Crystal & Symmetry & System & Theory & Remark & top zone-centre optical mode [cm^-1] & lab value \\
\hline
TiMo2AlC2 & P63/mmc & - & HISS & without LO-TO splitting & 783 & highest zone-centre phonon = 704.2 cm⁻¹ (powder, Raman) \\
YPdAu4 & R3m & - & PBEsol & without LO-TO splitting & 261 & - \\
AuNi4In & Cmmm & - & PET-OMat-S (machine-learned potential) & without LO-TO splitting & 227 & - \\
Mg2HgSnSe4 & Pmm2 & - & MACE-MPA-0 (machine-learned potential) & without LO-TO splitting & 196 & - \\
NaRuO3 & P2_1/c & - & PBEsol & without LO-TO splitting & 915 & - \\
PtMnO2 & R-3m & - & SevenNet-0 (machine-learned potential) & without LO-TO splitting & 570 & - \\
Ir5Sn2 & P4/mmm & - & r2SCAN & without LO-TO splitting & 210 & - \\
Na2NiS2 & Ibam & - & PBEsol & not the ground state; without LO-TO splitting & 330 & - \\
Po & P3_221 & - & r2SCAN & without LO-TO splitting & 98 & - \\
Ti4CrC2N3 & I4mm & - & MACE-MPA-0 (machine-learned potential) & not the ground state; without LO-TO splitting & 697 & - \\
Y2Zn2In & P4/mbm & - & PET-OMat-S (machine-learned potential) & without LO-TO splitting & 206 & - \\
Sn3CuAu2 & R-3c & - & SevenNet-l3i5 (machine-learned potential) & without LO-TO splitting & 167 & - \\
BaPbPCl & R3m & - & PBEsol & without LO-TO splitting & 247 & - \\
La8P2Te4SeS & C2/m & - & PET-OMat-S (machine-learned potential) & without LO-TO splitting & 256 & - \\
Li2CdIn & F-43m & - & PET-OMAD-S (machine-learned potential) & without LO-TO splitting & 316 & - \\
Cu2Ge3 & P6_3/mmc & - & r2SCAN & without LO-TO splitting & 227 & - \\
Ag9Au & Pmmm & - & EAM (force field) & without LO-TO splitting & 173 & - \\
Sc3Ti2N4 & R-3m & - & PET-OMAD-S (machine-learned potential) & without LO-TO splitting & 614 & - \\
C3H5N3O4 & Cc & at 1.5 GPa & PET-MAD-S 1.6+D3(BJ) (machine-learned potential) & without LO-TO splitting & 3345 & C3H5N3O4 (Cc) at ambient pressure: highest zone-centre phonon = 3142 cm⁻¹ (infrared) \\
Sc5Co4Si & P4/mmm & - & PBEsol & without LO-TO splitting & 332 & - \\
TaTiSi & P-62m & - & PET-OMat-S (machine-learned potential) & without LO-TO splitting & 473 & - \\
Ta5Nb4 & Fmmm & - & PBEsol & without LO-TO splitting & 194 & - \\
Sc3Ti3Rh4In6 & Amm2 & - & MACE-MPA-0 (machine-learned potential) & without LO-TO splitting & 232 & - \\
Ni3In4Sn & P4mm & - & PET-OMat-S (machine-learned potential) & without LO-TO splitting & 166 & - \\